formula & space group & method & volume [Å³ per atom] & experiment \\
\hline
Rb2CaBiI & P4/nmm & rev-vdW-DF2 & 45.7 & - \\
TaZn2 & Fd-3m & r2SCAN meta-GGA & 14.6 & - \\
Ca2Nb2O7 & Fd-3m & r2SCAN meta-GGA & 12.9 & volume 12.56 Å³/atom (diffraction) \\
YbCuSb & P63/mmc & r2SCAN meta-GGA & 22.3 & - \\